Calculated properties

* zinc-blende cadmium telluride (F-43m), uniaxially strained by -1.6% along [001]: r2SCAN meta-GGA (remark: without LO-TO splitting) highest zone-center phonon frequency 137 cm-1; vs measured: unstrained CdTe (F-43m): highest zone-centre phonon 141 cm⁻¹ (Raman scattering)
* ordered Sn0.1Si0.9 (R3m): PET-MAD-S 1.6 (machine-learned potential) (remark: without LO-TO splitting) highest zone-center phonon frequency 503 cm-1